First-principles data

We ran HSE12 on Mg2Cd3S3Se2 in Imm2 and found that its calculated minimum direct band gap is 2.685 eV.
When HfTeHI in R3m (applied [1-100]–[0001] shear of +2.25%) is calculated with HSE06+D3, the calculated minimum direct band gap is 2.663 eV, the mh* (harmonic average over directions) is 0.557 m_e, the total energy per atom referenced to zero strain is 0.273 meV per atom and the shear component of the stress tensor is 0.180 GPa.
When BaCaAsBr in R-3m is calculated with GGA-PBEsol, the calculated minimum direct band gap is 2.067 eV.
When C4H5NO4S in P-1 ((100) biaxial strain, ε = +1%) is calculated with GW (G0W0@r2SCAN), the calculated minimum direct band gap is 6.673 eV.
When Zn4CdMgO6 in P3m1 is calculated with PBE0-1/3, the calculated minimum direct band gap is 3.222 eV.
When GaAlIn2Se6 in P1 is calculated with BEEF-vdW, the calculated minimum direct band gap is 1.167 eV.
We ran GW (G0W0@r2SCAN) on GeSiO4 in Cmmm (in the SnSiO4 lattice) and found that its calculated minimum direct band gap is 3.691 eV.
When KLiSn4Cl10 in I422 (at 1.5 GPa) is calculated with GGA-PBEsol, the calculated minimum direct band gap is 2.729 eV.
We ran evGW@r2SCAN on CCl3F3Ge in C2/m and found that its calculated minimum direct band gap is 9.684 eV.
We ran TASK on CI3F3Si in C2/m (P = 1.5 GPa) and found that its calculated minimum direct band gap is 4.096 eV.
We ran rVV10 on C8H6N2O2S4 in P-1 (P = 0.5 GPa) (remark: doubtful: the cell isn't fully relaxed) and found that its calculated minimum direct band gap is 1.039 eV.
We ran GGA-PBEsol on Lu2ScNbO7 in Cmcm and found that its calculated minimum direct band gap is 2.779 eV.
Experimentally, PbSrO3 (Pnma) has a band gap of 1.76 eV (optical). When PbSrO3 in R-3c is calculated with LDA+U+SOC, the calculated minimum direct band gap is 0.626 eV.
When ZnAs2F12 in P-1 is calculated with HSE06+D3(BJ), the calculated minimum direct band gap is 6.949 eV.
We ran GGA-PBEsol on Zn4AlGaO7 in P63/mmc and found that its calculated minimum direct band gap is 1.183 eV.
When Li2Ge2Te3 in C2/m is calculated with HSE, the calculated minimum direct band gap is 1.212 eV and the median optical excitation energy is 2.700 eV.
We ran GW (G0W0@HSE06) on MnCsSb in P4/nmm (in the RbMnSb lattice) and found that its calculated minimum direct band gap is 1.161 eV.
Experimentally, BaAl2O4 (P63) has an optical gap of 6.5 eV (roughly, at 10 K, by ultraviolet excitation spectroscopy, on a powder). When BaAl2O4 in P6322 (+2.4% uniaxial strain along [0001], other dimensions held) is calculated with GGA-PBEsol, the calculated minimum direct band gap is 4.079 eV.
We ran HSE on Ag3AsO3 in R3c ((0001) biaxial strain, ε = +0.75%) and found that its calculated minimum direct band gap is 3.201 eV.
We ran HSE on InAlPt4Hf4Sb2 in I-4 and found that its calculated minimum direct band gap is 1.311 eV and its median optical excitation energy is 4.078 eV.
When C14H16Cl2N2O6 in P-1 is calculated with r2SCAN+D3(BJ)-ATM, the calculated minimum direct band gap is 1.659 eV.
As measured, unstrained Y2SiO5 (C2/c) has an optical gap of 6.69 eV (8 K). When X2-Y2SiO5 in C2/c ((010) biaxial strain, ε = +0.5%) is calculated with r²SCAN, the calculated minimum direct band gap is 5.413 eV.
We ran HSE on Ge4RuP4 in P1 (-0.75% uniaxial deformation along [100]) and found that its calculated minimum direct band gap is 1.971 eV, its total energy per atom referenced to zero strain is 0.524 meV per atom and its uniaxial stress (+ tensile, − compressive) is -1.210 GPa.
When SnHfS3Se in Cm (-2.4% [010] uniaxial strain, lateral dimensions fixed) is calculated with HSE06+D3(BJ) (remark: doubtful), the calculated minimum direct band gap is 1.164 eV.
We ran HSE on GaBa2O3Br in P4/nmm (P = 6 GPa) and found that its calculated minimum direct band gap is 3.803 eV.
When ZnSnSSe in P3m1 ((0001) biaxial strain, ε = +3%) is calculated with r2SCAN+rVV10, the calculated minimum direct band gap is 0.863 eV.
In the lab, unstrained Bi2Se2Te (alloy, R-3m) shows a band gap of 0.25 eV (ARPES at 10-80 K). We ran HSE06+D3 on skippenite (Bi2Se2Te) in R-3m (+2.4% uniaxial strain along [0001]) and found that its calculated minimum direct band gap is 1.515 eV, its median optical excitation energy is 3.061 eV, its total energy per atom referenced to zero strain is 1.186 meV per atom and its uniaxial stress (+ tensile, − compressive) is 0.471 GPa.
We ran DFT-LDA on C10H8N2S2 in P21/c (at 4.5 GPa) and found that its calculated minimum direct band gap is 2.583 eV.
Measurements on unstrained ZnS (4H, P63mc) find a band gap of 3.85 eV. We ran PBE0 on 4H-ZnS (applied [0001]–[1-100] shear of +1.8%) and found that its calculated minimum direct band gap is 3.920 eV.
We ran HSE06+D3(BJ) on C7H5Br2NO2 in P-1 (+2% uniaxial strain along [010]) and found that its calculated minimum direct band gap is 3.770 eV and its mh* (harmonic average over directions) is 2.537 m_e.
As measured, MgTe (F-43m) has a band gap of 3.67 eV (2 K). We ran HSE on MgTe in R3m and found that its calculated minimum direct band gap is 3.301 eV, its Voigt–Reuss–Hill shear modulus is 13.25 GPa, its Hill-averaged Young's modulus is 35.52 GPa, its elastic modulus C11 is 56.32 GPa, its elastic modulus C12 is 29.90 GPa and its elastic modulus C13 is 24.99 GPa.
When GeO in I4/m is calculated with HSE06@PBE, the calculated minimum direct band gap is 2.424 eV.